## Mg3ZnO4 [Imm2], at 8 GPa
HSE06 hybrid DFT results
calculated smallest direct gap: 4.823 eV

## Ca4BiS2Br [I4/mmm]
BEEF-vdW results
formation energy: -1.71 eV per atom

## Sc2H2FBr3 [P3m1]
rVV10 results
bulk modulus: 39 GPa

## Te2As2S [R-3m], at 1 GPa
evGW0@r2SCAN results
calculated smallest direct gap: 0.756 eV

## TaW<sub>2</sub>Mo [C2/m]
r2SCAN meta-GGA results
lattice constant a: 5.506 Å
lattice constant b: 9.039 Å
lattice constant c: 2.771 Å
density: 16.47 g/cm³
mean distance to the nearest neighbour: 2.753 Å
β of the conventional cell: 109.5 °

## SrMgZn2Al2 [P-3m1]
GGA-PBEsol results
resistivity times mean free path, ρλ (along c): 16.93 10⁻¹⁶ Ω m²

## ErSF [P4/nmm]
r2SCAN meta-GGA results
remark: not the ground state
volume: 16.0 Å³ per atom
expt.: volume = 15.94 Å³/atom (diffraction)

## LaGd<sub>2</sub>In [P4/mmm]
MACE-MPA-0 (machine-learned potential) results
remark: not the ground state
lowest optical phonon at the zone centre (negative if imaginary): 64.11 cm⁻¹